First-principles data

r²SCAN predicts that alpha-silver orthovanadate has a theoretical band gap of 1.2 eV.
HSE06@PBE predicts that TaSbO5 (#107) (at 7.5 GPa) has a theoretical band gap of 3.8 eV.
GGA-PBE gives Nb3W4Mo (Cmm2) (+1% biaxial strain in the (001) plane) a volume of 17 Å³/atom.
GGA-PBEsol predicts that Cs2VPbCl6 (Fm-3m) (on the lattice of Cs2VPbBr6) has a bulk modulus of 14 GPa.
GGA-PBE predicts that SrScZnTaO6 (#216) (remark: doubtful) has a hole mass (harmonic mean over directions) of 0.709 m_e.
LDA predicts that LaNiGa2 (#65) (at 12 GPa) has a volume of 17 Å³/atom.
MACE-MPA-0 (machine-learned potential) predicts that ZrNb (#65) has a bulk modulus of 112 GPa.
LDA gives GdRu2 (Fd-3m) (-1.2% biaxial strain in the (001) plane) a net magnetic moment of 2.3 μB/atom. Experimentally, unstrained GdRu2 (MgZn2 type, P63/mmc) has a saturation moment per atom of 2.1 μB (0 K).
MACE-MPA-0 (machine-learned potential) gives CdAl2SnO6 (P-6m2) a lowest optical phonon at the zone centre (negative if imaginary) of -272.0 cm⁻¹.
GGA-PBE gives Ti3Ir3GeSi2 (#174) (+2% biaxial strain in the (0001) plane, other dimensions held) a density of states within about 0.2 eV of the Fermi level of 0.824 states/eV per atom.
GFN1-xTB (tight binding) gives boron nitride (#187) (+3% biaxial strain in the (0001) plane) (remark: doubtful) a hole mass (harmonic mean over directions) of 1.985 m_e.
GGA-PBEsol gives niobium dioxide (#141) (-1.5% uniaxial strain along [001]) a lattice constant a of 4.005 Å, a lattice constant c of 8.582 Å, a density of 6.027 g/cm³, a mean distance to the nearest neighbour of 2.003 Å, a shortest distance from O to its first shell of neighbours of 2.003 Å and a longest distance from O to its first shell of neighbours of 2.125 Å. Experiment gives unstrained NbO2 (I41/a) a density of 5.9 g/cm³ (X-ray).
LDA predicts that PdCo (R-3m) has a density of states within about 0.2 eV of the Fermi level of 1.072 states/eV per atom, a mean Fermi velocity of 3.597 10⁵ m/s, a spin polarisation near the Fermi level of -72.76 % and a largest spin moment on one atom of 1.831 μB. When PdCo (phase not stated) is measured, the ordered moment is 2 μB (for Co, neutron diffraction).
GGA-PBEsol predicts that W5GeSi9 (#44) (-3.6% uniaxial strain along [010]) has a volume of 13 Å³/atom.
LAK gives L21 Co2MnSi a density of states within about 0.2 eV of the Fermi level of 0.295 states/eV per atom, a mean Fermi velocity of 5.703 10⁵ m/s, a spin polarisation near the Fermi level of 75.57 % and a largest spin moment on one atom of 3.260 μB. When it is measured, the ordered moment is 3.57 μB (Heusler, for Mn).
PW91 gives cubic perovskite BaRuO3 (Pm-3m) a net magnetic moment of 0.4 μB/atom. In the lab, BaRuO3 (Pm-3m) shows a saturation moment per atom of 0.16 μB (3C cubic perovskite).
r²SCAN+D3(BJ) predicts that Ga2AlBP4 (#25) has a formation energy of 0.1 eV/atom.
rev-vdW-DF2 gives HfZr2TiN4 (C2/m) (+1% uniaxial strain along [001]) a theoretical band gap of 0.0 eV.
GFN1-xTB (tight binding) predicts that GeSi7 (#115) has a shear modulus (Hill average) of 44.69 GPa, a Young's modulus (Hill average) of 113.7 GPa, an elastic constant C11 of 149.8 GPa, an elastic constant C12 of 38.66 GPa and an elastic constant C13 of 61.41 GPa.
Stillinger-Weber (force field) gives Zn2SSe (P3m1) (at 2 GPa) (remark: without LO-TO splitting) a highest zone-center phonon frequency of 470 cm-1.
MACE-MPA-0 (machine-learned potential) gives Sc5In2N7 (#166) a lowest optical phonon at the zone centre (negative if imaginary) of 64.79 cm⁻¹.
PBE+U predicts that Eu3Pd6Sn5 (#59) has a net magnetic moment of 1.5 μB/atom.
PBE+D3(BJ) gives Ga2SeS (#160) (+1.12% shear strain between [1-100] and [0001]) a hole mass (harmonic mean over directions) of 0.309 m_e, an energy relative to the unstrained cell of 0.096 meV/atom and a shear stress of 0.127 GPa.
WC predicts that TaMn2 (P63/mmc) has a density of states within about 0.4 eV of the Fermi level of 1.408 states/eV per atom.
GGA-PBEsol predicts that Hf2P (#189) (-1.5% biaxial strain in the (0001) plane) has a volume of 17 Å³/atom.
GGA-PBE gives TaNbN2 (Cm) a formation energy of -0.9 eV/atom.
MACE-MPA-0 (machine-learned potential) predicts that In5GaAlN7 (R3m) has a formation energy of -0.2 eV/atom.
SevenNet-l3i5 (machine-learned potential) predicts that lanthanum yttrium oxide (#156) has a formation energy of -3.4 eV/atom.
HSE06 predicts that a nanosheet of lead(II) oxide has an electron affinity of 1.7 eV.
mBJ gives LaLuTa2O8 (#3) (on the lattice of YLuTa2O8) a theoretical smallest direct gap of 5.239 eV.
RPBE gives WMoN (#10) (+1.5% shear strain between [010] and [100]) a theoretical band gap of 0.0 eV.
GGA-PBEsol gives Cu6TaVSe8 (P-4m2) (-2% biaxial strain in the (001) plane) a hole mass (harmonic mean over directions) of 0.555 m_e, an energy relative to the unstrained cell of 5.560 meV/atom and a mean in-plane stress, positive in tension of -2.020 GPa.